Calculated properties

GFN1-xTB (tight binding) run on PbSi4CGe4 in R3m, at 2 GPa finished: volume = 20.5 Å³/atom
PBE+D4 run on cubic Ba₄As₃ in I-43d, no. 220, -4.5% axial strain in the [001] direction finished: volume = 34.8 Å³/atom
SevenNet-0 (machine-learned potential) run on FeCoNi2 in F-43m, at 6 GPa finished: volume = 10.5 Å³/atom
MACE-MPA-0 (machine-learned potential) run on L21 Cu₂CoSn, under 2 GPa pressure finished: volume = 13.7 Å³/atom
SevenNet-0+D3(BJ) (machine-learned potential) run on rhombohedral CdInAlO₄ in R3m, no. 160 finished: volume = 12.5 Å³/atom
DFT-PBEsol run on orthorhombic CoFeB in Ima2, no. 46 finished: volume = 8.5 Å³/atom
PBE+D3(BJ) run on PbZnSiS4 in R3m, -1.5% biaxial strain in the (0001) plane finished: volume = 21.7 Å³/atom
PET-OMat-S (machine-learned potential) run on CsCl-type HgMn in Pm-3m finished: volume = 18.5 Å³/atom; vs measured: volume = 18.38 Å³/atom (diffraction)